Lattice constant c: theory against experiment

RbTbSe2 (R-3m)
- calculated, DFT (PBEsol): 23.58 Å
- calculated, PBE0: 23.85 Å
- calculated, DFT (PBE): 23.99 Å
- calculated, HSE06 hybrid DFT: 23.85 Å
- calculated, HSEsol: 23.57 Å
- experiment: 23.631 Å (153 K, X-ray diffraction)

RbCuO (I4/mmm)
- calculated, r2SCAN meta-GGA: 5.822 Å
- calculated, DFT (PBEsol): 5.77 Å
- experiment: 5.812 Å (diffraction)

CaNi2Si2 (I4/mmm)
- calculated, DFT (PBEsol): 9.577 Å
- calculated, DFT (PBE): 9.661 Å
- experiment: 9.672 Å (diffraction)

beta-NaBH4 (P42/nmc)
- calculated, DFT (PBE): 5.892 Å
- calculated, DFT (PBEsol): 5.805 Å
- calculated, DFT-LDA: 5.665 Å
- calculated, HSE06 hybrid DFT: 5.836 Å
- calculated, r²SCANh: 5.796 Å
- experiment: 5.869 Å (10 K, neutron powder diffraction)

LuIrSn (P-62m)
- calculated, r2SCAN meta-GGA: 3.759 Å
- experiment: 3.75 Å (Fe2P type)

15R-ZnS (R3m)
- calculated, DFT (PBEsol): 46.47 Å
- calculated, DFT (PBE): 47.22 Å
- calculated, r2SCAN meta-GGA: 46.74 Å
- calculated, HSE06 hybrid DFT: 47.02 Å
- experiment: 46.8 Å (15R, hexagonal axes)
- experiment: 46.84 Å (15R)

CsNdS2 (P63/mmc)
- calculated, DFT (PBEsol): 15.79 Å
- experiment: 16.043 Å

Cu2TlSe2 (I4/mmm)
- calculated, r2SCAN meta-GGA: 14.3 Å
- calculated, DFT (PBEsol): 14.13 Å
- experiment: 14.03 Å (single crystal, single-crystal X-ray diffraction)

CsUF6 (R-3)
- calculated, DFT (PBEsol): 8.307 Å
- experiment: 8.39 Å (KOsF6 type, hexagonal axes)

Ba4Bi2O (I4/mmm)
- calculated, HSE06 hybrid DFT: 18.64 Å
- calculated, DFT (PBEsol): 18.34 Å
- experiment: 18.625 Å (single crystal, 298 K, single-crystal X-ray diffraction)

MgLaCu2 (P63/mmc)
- calculated, DFT (PBEsol): 8.718 Å
- calculated, r2SCAN meta-GGA: 9.385 Å
- experiment: 8.873 Å (ZrPt2Al type)

BaAg5 (P6/mmm)
- calculated, r2SCAN meta-GGA: 4.567 Å
- calculated, DFT (PBEsol): 4.58 Å
- experiment: 4.64 Å (D2d)
- experiment: 4.645 Å (diffraction)

ErNi2Si2 (I4/mmm)
- calculated, DFT (PBEsol): 9.525 Å
- experiment: 9.543 Å (295 K, diffraction)

kochkarite (PbBi4Te7) (P-3m1)
- calculated, PBE+D3(BJ): 23.82 Å
- experiment: 24.155 Å (hexagonal layered, alternating Bi2Te3 and PbBi2Te4 blocks, 300 K, powder XRD)
- experiment: 23.892 Å (kochkarite)

Hf2S (P63/mmc)
- calculated, DFT (PBEsol): 11.67 Å
- calculated, r2SCAN meta-GGA: 11.74 Å
- calculated, DFT (PBE): 11.8 Å
- experiment: 11.788 Å (hexagonal)
- experiment: 11.79 Å (anti-2Ha-NbS2 type)
- experiment: 11.851 Å (powder, X-ray diffraction)

Pt2HgSe3 (P-3m1)
- calculated, DFT-LDA: 5.179 Å
- calculated, DFT (PBE): 5.457 Å
- calculated, r2SCAN meta-GGA: 5.403 Å
- experiment: 5.295 Å (powder X-ray diffraction)